Simulation summary

When CoAuSn8 [C222] is calculated with r²SCAN, the density is 8.443 g/cm³, the mean distance to the nearest neighbour is 2.701 Å, the lattice constant a is 6.451 Å, the lattice constant b is 11.43 Å, the lattice constant c is 6.434 Å and the mean distance from the Co site to its 8 nearest neighbours is 2.683 Å. We ran MACE-MPA-0 (machine-learned potential) on CaTiO2S [P4/mmm] and found that its lowest optical phonon at the zone centre (negative if imaginary) is -216.9 cm⁻¹. We ran GGA-PBE on TiSnS4 [I-4m2] and found that its lattice constant a is 4.928 Å, its lattice constant c is 12.10 Å, its density is 3.332 g/cm³, its mean distance to the nearest neighbour is 2.447 Å, its shortest distance from S to its first shell of neighbours is 2.375 Å and its longest distance from S to its first shell of neighbours is 2.548 Å. When TiNbSi4 [I4/mmm] is calculated with AM05, the density of states within about 0.2 eV of the Fermi level is 0.640 states/eV per atom. When rock-salt AlN (-4.5% biaxial strain parallel to (110)) is calculated with r²SCAN, the lowest optical phonon at the zone centre (negative if imaginary) is 496.6 cm⁻¹. When half-Heusler TbNiSb is calculated with GGA-PBEsol, the volume is 21 Å³/atom. Experimentally, it has a volume of 21.11 Å³/atom (diffraction). When an ultrathin sheet of Ga6Te3Se2S (uniaxially strained by +6% along a shortest lattice vector) is calculated with PBE+D3(BJ), the theoretical smallest direct gap is 0.886 eV. When NaSr2SiI [P4mm] is calculated with PET-OMat-S (machine-learned potential), the volume is 44 Å³/atom.